We ran r2SCAN on Y(CO3)(OH) (space group Amm2) and found that its D<sub>calc</sub> is 3.02 g cm⁻³ and its atomization energy per atom is 5.91 eV atom⁻¹.

When Li<sub>2</sub>C<sub>2</sub> (space group No. 71) is calculated with r2SCAN, the volume is 11.7 A^3/atom. Experiment gives Li2C2 (Immm) a volume of 11.99 Å³/atom (diffraction).

We ran r²SCAN+rVV10 on BaLa2Se4 (space group I-42d) and found that its wavenumber of the lowest optical phonon at the Γ point is 71 cm-1 and its top of the phonon spectrum at Γ with the LO–TO correction applied is 210 cm-1.

We ran r2SCAN on VS (space group No. 194) and found that its highest magnetic moment on any atom is 2.22 Bohr magnetons, its saturation magnetisation μ_0M_s is 0.00 T and its lowest energy among non-FM spin configurations, referenced to FM is -353 meV per magnetic atom.